rutile MgF$_2$, 6 GPa
functional: HSE06 hybrid DFT
computed band gap: 9.79 eV
expt.: MgF2 (P42/mnm) at ambient pressure: band gap = 12.0 eV

KCdP (space group P4/nmm)
functional: DFT (PBEsol)
ρ$_{calc}$: 4.035 g/cm3
average distance from each atom to its closest neighbor: 2.914 Å
lattice constant a: 4.416 Å
c-axis length: 7.702 Å
mean bond length between the P site and its 4 nearest neighbours: 2.708 Å

GaScN$_2$ (space group R-3m, rhombohedral)
functional: DFT (PBEsol)
G$_H$: 130.7 GPa
Hill-averaged Young's modulus: 326.6 GPa
elastic constant C$_{11}$: 428.4 GPa
elastic constant C$_{12}$: 129.7 GPa
elastic constant C$_{13}$: 98.28 GPa

LiBGeO4 (space group I-4)
functional: DFT-LDA
remark: doubtful
hole conductivity effective mass (directional harmonic mean): 3.266 m_e

antifluorite K2Se (space group Fm-3m)
functional: DFT-LDA
average volume per atom: 34.3 Å³/atom
expt.: volume = 37.69 Å³/atom (diffraction)

IrPt (space group P-6m2, hexagonal)
functional: BLYP
electronic density of states near the Fermi level (within about 0.2 eV): 1.683 states/eV per atom
mean Fermi speed: 3.386 10⁵ m/s
direction-averaged ω$_p$: 7.208 eV
Drude ħω_p (ab-plane component): 7.222 eV
c-axis Drude plasma frequency: 7.181 eV
orientation-averaged ρλ product: 4.585 10⁻¹⁶ Ω m²

rock-salt MgS (space group Fm-3m, cubic)
functional: PET-MAD-S 1.6 (machine-learned potential)
directionally averaged lattice thermal conductivity κ$_L$ at 300 K: 17.59 W/m-K
lattice thermal conductivity (κ$_{xx}$ + κ$_{yy}$ + κ$_{zz}$)/3 at 300 K with one isotope per element: 18.60 W/m-K

Mg3Sb2 (space group P-3m1), +1.5% biaxial strain in the (0001) plane
functional: SevenNet-l3i5+D3(BJ) (machine-learned potential)
energy relative to the unstrained structure: 2.896 meV per atom
average in-plane stress (tensile positive): 1.171 GPa

hcp Re (space group P63/mmc)
functional: LDA (VWN)
electronic density of states near the Fermi level (within about 0.2 eV): 0.854 states/eV per atom
mean Fermi speed: 5.595 10⁵ m/s

B1 TaC, 10 GPa
functional: DFT (PBEsol)
average volume per atom: 10.6 Å³/atom
expt.: TaC (Fm-3m) at ambient pressure: volume = 11.04 Å³/atom (diffraction)

CsSnP (space group P4/nmm)
functional: DFT (PBEsol)
average volume per atom: 37.7 Å³/atom

TiHfCAs (space group P3m1)
functional: DFT (PBEsol)
elastic constant C$_{13}$: 129.0 GPa
elastic constant C$_{33}$: 229.7 GPa
elastic constant C$_{44}$: 32.92 GPa
direction-averaged ω$_p$: 3.930 eV
Drude ħω_p (ab-plane component): 4.391 eV
c-axis Drude plasma frequency: 2.786 eV

SiSn (space group P-6m2), -2.4% biaxial strain in the (0001) plane
functional: DFT (PBEsol)
θ$_D$ from elastic constants: 307.6 K

NiB (space group Cmcm, orthorhombic)
functional: AM05
electronic density of states near the Fermi level (within about 0.2 eV): 0.283 states/eV per atom
mean Fermi speed: 4.639 10⁵ m/s

wurtzite AlN (space group P63mc), +2% uniaxial strain along [11-20]
functional: MEAM (force field)
average volume per atom: 10.5 Å³/atom
expt.: unstrained AlN (P63mc): volume = 10.43 Å³/atom (diffraction)

HfVGe2 (space group P4/mmm)
functional: DFT (PBEsol)
remark: not the ground state
electronic density of states near the Fermi level (within about 0.2 eV): 0.826 states/eV per atom
mean Fermi speed: 2.517 10⁵ m/s
spin polarization near the Fermi level: 35.73 %
G$_H$: 28.74 GPa
Hill-averaged Young's modulus: 79.73 GPa
elastic constant C$_{11}$: 161.7 GPa